DFT results

| formula | space group | case | theory | remark | result | measured |
|---|---|---|---|---|---|---|
| Sr$_{2}$MgMoO$_{6}$ (strontium magnesium molybdate) | P-1 | $\mathrm{Cl_{O}}$ defect (site 1 of 3), 1 out of 24 | DFT-HSE06 | - | theoretical widest gap near the Fermi level 2.747 eV; theoretical gap between filled and empty levels 0.303 eV; largest spin moment on one atom 0.710 μB | undoped Sr2MgMoO6 (P-1): optical gap = 2.7 eV (at room temperature, from the onset of optical absorption) |
| NaYIn2I6 | R3 | neutral I vacancy (site 1 of 2), 30-atom cell | RS-DDH | - | theoretical widest gap near the Fermi level 1.574 eV; theoretical gap between filled and empty levels 1.273 eV; net spin moment of the cell 1 μB; largest spin moment on one atom 0.140 μB | - |
| M-YTaO4 | C2/c | Li substituting for Ta, 1 in 8 | DFT-PBEsol | - | theoretical widest gap near the Fermi level 3.551 eV; theoretical gap between filled and empty levels 0.279 eV | undoped YTaO4 (C2/c): band gap = 5.0 eV (transmittance) |
| Sc5Al3N8 | P4mm | Si substituting for Al (site 2 of 2), 16.7% Si | DFT-HSE06 | - | theoretical widest gap near the Fermi level 1.357 eV; theoretical gap between filled and empty levels 0.000 eV | - |
| monoclinic CsTaP2O8 | C2/m | N substituting for O (site 2 of 3), site fraction 1/24 | DFT-HSE06 | - | theoretical widest gap near the Fermi level 2.676 eV; theoretical gap between filled and empty levels 2.676 eV; net spin moment of the cell 1 μB; largest spin moment on one atom 0.561 μB | - |
| stannite Cu$_{2}$CdSiTe$_{4}$ | - | $\mathrm{Ge_{Te}}$ defect, 12.5% Ge-doped | DFT-HSE06 | - | theoretical widest gap near the Fermi level 0.406 eV; theoretical gap between filled and empty levels 0.000 eV | - |
| HfGe$_{3}$O$_{8}$ | C2/m | - | B1WC | - | theoretical widest gap near the Fermi level 3.645 eV; theoretical gap between filled and empty levels 3.645 eV | - |
| K$_{2}$YBiS$_{4}$ (potassium yttrium bismuth sulfide) | P2/m | neutral $\mathrm{Y_{Bi}}$ defect, periodic cell with 32 atoms | DFT-HSE06 | - | theoretical widest gap near the Fermi level 3.220 eV; theoretical gap between filled and empty levels 3.220 eV | - |
| MgHf$_{2}$O$_{5}$ (magnesium hafnium oxide) | Cmc2$_{1}$ | neutral $\mathrm{H_{i}}$ defect, periodic cell with 32 atoms | HISS | - | theoretical widest gap near the Fermi level 4.759 eV; theoretical gap between filled and empty levels 1.436 eV; net spin moment of the cell 1 μB; largest spin moment on one atom 0.098 μB | - |
| MgS | P42/mnm | P substituting for S, 1 in 16 | DFT-HSE06 | - | theoretical widest gap near the Fermi level 2.063 eV; theoretical gap between filled and empty levels 1.772 eV; net spin moment of the cell 1 μB; largest spin moment on one atom 0.330 μB | - |
| post-perovskite magnesium metagermanate | Cmcm | $\mathrm{Ta_{Mg}}$ defect, 1 out of 6 | DD-r²SCANH | doubtful: a hybrid seldom loses a moment, so this one has probably kept a false state from its start | theoretical widest gap near the Fermi level 1.714 eV; theoretical gap between filled and empty levels 0.000 eV; net spin moment of the cell 0.000 μB; largest spin moment on one atom 0.000 μB | undoped MgGeO3 (Pbca): optical gap = 5.68 eV (polycrystal, 295 K, diffuse reflectance) |
| AgCoCl3 | - | neutral Co vacancy in a sheet, 20-atom cell | DFT-HSE06 | not the ground state | theoretical widest gap near the Fermi level 2.004 eV; net spin moment of the cell 11 μB; largest spin moment on one atom 2.659 μB | - |
| In$_{7}$AlPAs$_{7}$ | Pmm2 | neutral $\mathrm{V_{In}}$ defect (site 4 of 7), periodic cell with 32 atoms | DFT-HSE06 | - | theoretical widest gap near the Fermi level 0.269 eV; theoretical gap between filled and empty levels 0.000 eV | - |
| K$_{2}$Y$_{4}$Cu$_{4}$Se$_{9}$ (potassium yttrium copper selenide) | C2/m | neutral $\mathrm{V_{Se}}$ defect (site 2 of 5), periodic cell with 38 atoms | DFT-PBEsol | doubtful: it relaxed to a cell whose proportions differ from the given one's by over 8% | theoretical widest gap near the Fermi level 0.705 eV; theoretical gap between filled and empty levels 0.705 eV | - |
| monoclinic indium vanadate | C2/m | $\mathrm{Hf_{In}}$ defect (site 2 of 2), 1 out of 4 | DFT-HSE06 | - | theoretical widest gap near the Fermi level 2.973 eV; theoretical gap between filled and empty levels 0.208 eV; net spin moment of the cell 1 μB; largest spin moment on one atom 0.526 μB | - |
| Tl$_{3}$CO$_{3}$F | P6$_{3}$/m | $\mathrm{Si_{C}}$ defect, 1 out of 4 | DFT-HSE06 | - | theoretical widest gap near the Fermi level 3.469 eV; theoretical gap between filled and empty levels 3.469 eV | - |
| SrGa$_{2}$O$_{4}$ (strontium gallate) | I-42d | neutral $\mathrm{V_{Sr}}$ defect, periodic cell with 28 atoms | DFT (LDA) | - | theoretical widest gap near the Fermi level 2.675 eV; theoretical gap between filled and empty levels 0.000 eV | undoped SrGa2O4 (phase not stated): optical gap = 4.7 eV (optical absorption) |
| Pb3CdSSe3 | P1 | - | DFT-PBEsol | - | theoretical widest gap near the Fermi level 0.580 eV; theoretical gap between filled and empty levels 0.580 eV | - |
| wolframite-type zinc molybdate | - | $\mathrm{Mn_{Mo}}$ defect, 1 out of 4 | DFT-r2SCAN | doubtful | theoretical widest gap near the Fermi level 0.590 eV | undoped ZnMoO4 (P2/c): band gap = 3.17 eV (powder, diffuse reflectance) |
| K$_{2}$CdTiO$_{4}$ (potassium cadmium titanium oxide) | I-4 | $\mathrm{Hf_{Ti}}$ defect, 1 out of 4 | PBEsol+U | - | theoretical widest gap near the Fermi level 2.794 eV; theoretical gap between filled and empty levels 2.794 eV | - |
| orthorhombic BaSi2 | Pnma | Cs substituting for Ba (11-fold site), 6.25% Cs | DFT-HSE06 | - | theoretical widest gap near the Fermi level 1.281 eV; theoretical gap between filled and empty levels 0.000 eV | undoped BaSi2 (Pnma): band gap = 1.3 eV |
| GeCu$_{2}$O$_{4}$ | C2/c | $\mathrm{S_{O}}$ defect, 1 out of 16 | DFT-r2SCAN | - | theoretical widest gap near the Fermi level 0.494 eV; theoretical gap between filled and empty levels 0.494 eV | - |
| TlAlMo$_{2}$O$_{8}$ (thallium aluminum molybdate) | P-3m1 | neutral $\mathrm{V_{O}}$ defect (1-fold site), periodic cell with 36 atoms | r²SCAN+rVV10 | - | theoretical widest gap near the Fermi level 2.574 eV; theoretical gap between filled and empty levels 1.625 eV | - |
| AlB5N6 | P3m1 | - | rSCAN | - | theoretical widest gap near the Fermi level 3.942 eV; theoretical gap between filled and empty levels 3.942 eV | - |
| CdZn$_{3}$Te$_{4}$ (cadmium zinc telluride) | P1 | neutral $\mathrm{Cd_{Zn}}$ defect (site 2 of 3), periodic cell with 32 atoms | DFT-r2SCAN | - | theoretical widest gap near the Fermi level 1.524 eV; theoretical gap between filled and empty levels 1.524 eV | - |
| Al$_{8}$As$_{7}$Sb | Pmm2 | $\mathrm{Hg_{Al}}$ defect (site 6 of 6), 1 out of 16 | DFT-HSE06 | - | theoretical widest gap near the Fermi level 1.269 eV; theoretical gap between filled and empty levels 0.000 eV | - |
| Pb$_{6}$SSe$_{2}$Te$_{3}$ | P1 | - | DFT-PBEsol | - | theoretical widest gap near the Fermi level 0.350 eV; theoretical gap between filled and empty levels 0.350 eV | - |
| Ge$_{2}$SnF$_{8}$ | - | neutral $\mathrm{Sn_{Ge}}$ defect in a sheet, periodic cell with 33 atoms | r²SCAN+rVV10 | - | theoretical widest gap near the Fermi level 4.077 eV; theoretical gap between filled and empty levels 4.077 eV | - |
| InGaAl2P4 | I-4 | Ge substituting for Al (site 2 of 2), 1 in 10 | DFT-PBEsol | - | theoretical widest gap near the Fermi level 1.400 eV; theoretical gap between filled and empty levels 0.000 eV | - |
| pyroxene-type BiGaO$_{3}$ | - | $\mathrm{As_{Ga}}$ defect, 12.5% As-doped | r²SCAN+rVV10 | - | theoretical widest gap near the Fermi level 1.396 eV; theoretical gap between filled and empty levels 1.396 eV | - |
| Cd$_{7}$S$_{2}$Se$_{3}$Te$_{2}$ | Cm | $\mathrm{As_{Te}}$ defect (site 2 of 2), 1 out of 6 | mBEEF | doubtful: the moment doesn't fit the electron count, so bands are partly filled on this k-mesh | theoretical widest gap near the Fermi level 0.206 eV; theoretical gap between filled and empty levels 0.000 eV | - |
| Ge$_{7}$Si | Pm | - | DFT-HSE06 | - | theoretical widest gap near the Fermi level 0.524 eV; theoretical gap between filled and empty levels 0.524 eV | - |